* CsKH2F4 [I422], +1.6% biaxial strain in the (001) plane: DFT-PBEsol lattice constant a 6.020 Å, c-axis lattice parameter 7.241 Å, density 3.164 g/cm3, nearest-neighbor distance averaged over all atoms 1.602 Å, shortest Cs–neighbor distance in the first coordination shell 2.961 Å, largest Cs–ligand distance in the first coordination shell 2.961 Å
* GeSSe [Pc]: SevenNet-0 (machine-learned potential) (remark: doubtful: it relaxed to a cell whose proportions differ from the given one's by over 8%) incompressibility 16 GPa
* layered perovskite Sr2MoO4, under +6.75% shear between [001] and [100]: SCAN calculated energy gap 0.00 eV; vs experiment: unstrained Sr2MoO4 (I4/mmm): band gap 0 eV (a metal, no gap)
* Si3Ge2Sn [Imm2], biaxial ε∥ = +1.2%, (001) plane: DFT-r2SCAN calculated smallest direct gap 0.253 eV